Cs3Al2F9 (P63/mmc): calculated and measured properties

Volume: calculated: r2SCAN 17.53 Å³/atom | measured: 17.80 Å³/atom (295 K, diffraction)